Calculated properties

When cubic PbCoTi<sub>2</sub> (space group F-43m) (on the lattice of Ti2CoAl) is calculated with r2SCAN, the calculated bandgap energy is 0.0 eV.

We ran r²SCAN+SOC on monoclinic Ti<sub>4</sub>SiSn (space group C2/m) (on the lattice of Ti4AlSn) and found that its calculated bandgap energy is 0.0 eV.

We ran PBEsol on triclinic Li<sub>6</sub>Cl<sub>2</sub>I<sub>3</sub>Br (space group P1) and found that its calculated bandgap energy is 4.1 eV.

As measured, RbCu2VS4 (Ama2) has a band gap of 1.45 eV (optical measurement). We ran LDA on RbCu2VS4 (space group Ama2) and found that its calculated bandgap energy is 1.1 eV.

When InGeO3 (space group P-31m) is calculated with HSE06+D3(BJ), the calculated bandgap energy is 2.8 eV.

When tetragonal InZrSc<sub>2</sub>N (space group P4/mmm) is calculated with HSE06, the calculated bandgap energy is 0.0 eV.

We ran r²SCAN0 on tetragonal MgLiKSe<sub>2</sub> (space group I-4m2) and found that its calculated bandgap energy is 4.4 eV.

We ran PBEsol on tetragonal Al<sub>3</sub>IrPtRh (space group P4mm) and found that its calculated bandgap energy is 0.0 eV.